Formula & Symmetry & System & Functional & Remark & Result & experiment \\
\hline
NpBaP$_{2}$O$_{8}$ & #15 & - & r²SCAN & - & max. atomic spin moment m$_{s}$ 3.023 μB & - \\
(10-10)-oriented SnCo surface & #194 & 10.0 Å slab & LDA & - & electronic density of states near the Fermi level (within about 0.2 eV) 1.163 states/eV per atom & - \\
MoFr$_{2}$OCl$_{5}$ & #107 & $\mathrm{Cl_{i}}^{0}$, simulation box of 36 atoms & PBEsol & - & calculated widest DOS gap near the Fermi level E$_{F}$ 0.341 eV; calculated ε(lowest unoccupied) − ε(highest occupied) 0.000 eV & - \\
Ge$_{4}$S$_{2}$SeTe & #160 & - & PET-OMat-S (machine-learned potential) & - & lowest optical-branch frequency at the BZ center (negative for an imaginary mode) 41.85 cm⁻¹ & - \\
GaBAl$_{3}$N$_{5}$ & #8 & - & PBEsol+D3 & doubtful: it includes the strain energy of another functional's geometry & enthalpy of formation -1.35 eV/atom & - \\
(001)-oriented HgNa$_{2}$F$_{4}$ surface & #12 & 5.1 Å slab & r²SCAN & - & surface energy per unit area 0.28 J m-2 & - \\
Zr$_{2}$Hf$_{3}$C$_{3}$N$_{2}$ & #8 & $\mathrm{P_{C}}$ (site 3 of 3), on 1 of 9 sublattice sites & HSE06 & - & electronic density of states near the Fermi level (within about 0.4 eV) 0.195 states/eV per atom & - \\
1T-PtS$_{2}$ & - & $\mathrm{Zn_{Pt}}$, on 1 of 9 sublattice sites & HSE06 & doubtful & calculated widest DOS gap near the Fermi level E$_{F}$ 0.755 eV; M$_{tot}$ per cell 0.250 μB; max. atomic spin moment m$_{s}$ 0.017 μB & undoped PtS2 (P-3m1): band gap 0.95 eV \\
CsCuSe & Cmcm & (100) surface, 5.4 Å film & HISS+SOC & - & calculated band-gap energy 2.56 eV & - \\
Fe9Ge & C2/m & (010) surface, 4.0 Å film & MACE-MPA-0 (machine-learned potential) & - & surface energy per unit area 2.13 J m-2 & - \\
TaCrN & P31m & - & r²SCAN & - & lattice constant a 5.066 Å; unit-cell parameter c 4.637 Å & - \\
CuNi$_{2}$Fe$_{3}$ & #5 & - & HSE06 & - & calculated band-gap energy 0.00 eV & - \\
Sc8C3O & R-3m & Ta substituting for Sc (next to 3 C), 1 in 16 & r²SCAN & - & electronic density of states near the Fermi level (within about 0.4 eV) 0.598 states/eV per atom & - \\
AgCs$_{3}$O & #194 & - & PBEsol & - & polycrystalline shear modulus in the Voigt-Reuss-Hill approximation 3.98 GPa; modulus of elasticity (Hill average) 10.24 GPa; stiffness matrix element C11 15.15 GPa; stiffness matrix element C12 4.40 GPa; stiffness matrix element C13 1.73 GPa; stiffness matrix element C33 26.45 GPa & - \\
RhSb & Pnma & - & r²SCAN & - & calculated band-gap energy 0.00 eV & - \\
In$_{2}$ScNaCl$_{6}$ & #146 & $\mathrm{Sc_{In}}^{0}$ (site 1 of 2), simulation box of 30 atoms & PBEsol+SOC & doubtful: the moment doesn't fit the electron count, so bands are partly filled on this k-mesh & M$_{tot}$ per cell 1.66 μB; max. atomic spin moment m$_{s}$ 0.587 μB; largest magnitude of the atomic orbital moment μ$_{L}$ 0.029 μB & - \\
Al$_{3}$La$_{12}$Mg & #123 & $\mathrm{v_{Al}}^{0}$ (site 1 of 2), 32-atom cell, chemical potentials of the pure elements & PET-OMAD-S (machine-learned potential) & - & defect formation energy 1.51 eV & - \\
ZrTl$_{2}$Br$_{6}$ & #148 & sheet, layer count 1 & LDA & - & ionisation energy 6.89 eV & - \\
(110)-oriented In$_{2}$ZnZr$_{3}$ surface & #123 & 8.7 Å slab & HISS & - & WF 4.00 eV & - \\
ordered Sn$_{0.3}$Ge$_{0.6}$Si$_{0.1}$ & #8 & - & LDA & - & electronic density of states near the Fermi level (within about 0.4 eV) 0.055 states/eV per atom & - \\
Zr3NiCu2Al3 & P31m & Ag substituting for Cu, 1 in 6 & r²SCAN & - & electronic density of states near the Fermi level (within about 0.4 eV) 0.522 states/eV per atom & - \\
Au$_{3}$Mg$_{5}$ & #193 & $\mathrm{Li_{Mg}}$ (8-fold site), on 1 of 20 sublattice sites & r²SCAN & - & ΔE$_{sub}$ -0.03 eV & - \\
Ag$_{3}$PS$_{4}$ & #31 & $\mathrm{Ge_{S}}$ (site 2 of 3), on 1 of 16 sublattice sites & r²SCAN+D3(BJ)-ATM & - & calculated widest DOS gap near the Fermi level E$_{F}$ 1.073 eV; calculated ε(lowest unoccupied) − ε(highest occupied) 1.073 eV & undoped Ag3PS4 (Pmn21): band gap 2.43 eV (powder, diffuse reflectance) \\
(100)-oriented NbScSi surface & #129 & 9.6 Å slab & BLYP & - & electronic density of states near the Fermi level (within about 0.2 eV) 1.151 states/eV per atom & - \\